DFT results

When SiGe [R3m] is calculated with PET-MAD-S 1.6 (machine-learned potential), the average volume per atom is 21.4 A^3/atom.
When Ti$_{2}$RhGa [#47] is calculated with PET-OMat-S (machine-learned potential), the average volume per atom is 15.3 A^3/atom.
We ran PET-OMat-S (machine-learned potential) on BAlN$_{2}$ [#115] and found that its average volume per atom is 8.2 A^3/atom.
When Li$_{2}$Pt$_{7}$Pd$_{7}$ [#8] (-0.8% (010) biaxial strain) is calculated with PBE, the average volume per atom is 14.9 A^3/atom.
We ran PBEsol on wurtzite mercuric telluride and found that its average volume per atom is 35.6 A^3/atom. In the lab, HgTe (F-43m) shows a volume of 34.01 Å³/atom (diffraction).
When aluminium sulfide [#167] is calculated with PBEsol, the average volume per atom is 17.1 A^3/atom.
When pyrargyrite (Ag3SbS3) [R3c] (at 0.5 GPa) is calculated with PBE, the average volume per atom is 23.2 A^3/atom. When Ag3SbS3 (R3c) at ambient pressure is measured, the volume is 21.94 Å³/atom (diffraction).
When TiIr3O8 [C2/m] is calculated with PBEsol, the average volume per atom is 10.5 A^3/atom.
When Fe$_{7}$Ni [#12] (+1% (001) biaxial strain) is calculated with EAM (force field), the average volume per atom is 11.7 A^3/atom.
We ran PBE+U on Na2ZnFeF7 [Ima2] and found that its average volume per atom is 13.4 A^3/atom.
When SnSiS$_{4}$ [#115] is calculated with r2SCAN+rVV10, the average volume per atom is 23.3 A^3/atom.
When Sr$_{2}$ZnS$_{3}$ [#62] (+2.4% (001) biaxial strain) is calculated with PBE, the average volume per atom is 24.8 A^3/atom.
When Sn$_{3}$S$_{5}$Se [#156] (-1.5% (0001) biaxial strain) is calculated with LDA, the average volume per atom is 21.7 A^3/atom.
We ran PET-OMat-S (machine-learned potential) on Cu$_{3}$Al [#123] and found that its average volume per atom is 12.4 A^3/atom.
We ran r2SCAN+rVV10 on PbHgS$_{2}$ [#140] and found that its average volume per atom is 22.6 A^3/atom.
We ran r²SCAN on SRO [#62] (-2.4% (100) biaxial strain) and found that its average volume per atom is 11.9 A^3/atom. When unstrained SrRuO3 (Pnma) is measured, the volume is 12.08 Å³/atom (diffraction).
When HfSnS$_{4}$ [#65] is calculated with PET-OMat-S (machine-learned potential), the average volume per atom is 23.4 A^3/atom.
When bismuth telluride chloride [#186] (uniaxially strained by +1.5% along [0001]) is calculated with r2SCAN+D3(BJ), the average volume per atom is 33.5 A^3/atom.
When Ga$_{3}$AlPAs$_{3}$ [#8] (+0.8% (010) biaxial strain) is calculated with PBEsol, the average volume per atom is 22.3 A^3/atom.
We ran PBE on CdZnTe$_{2}$ [#26] and found that its average volume per atom is 32.8 A^3/atom.
We ran PBEsol on InB$_{2}$N$_{3}$ [#36] (+1.5% (100) biaxial strain) and found that its average volume per atom is 8.5 A^3/atom.
We ran MACE-MPA-0 (machine-learned potential) on anatase hafnia [#141] and found that its average volume per atom is 14.2 A^3/atom. Measurements on HfO2 (P21/c) find a volume of 11.53 Å³/atom (diffraction).
We ran PBEsol on MoC [P63mc] and found that its average volume per atom is 11.7 A^3/atom.
When CuAl$_{3}$ [#166] (+0.5% (11$\bar{2}$0) biaxial strain) is calculated with PBE, the average volume per atom is 15.2 A^3/atom.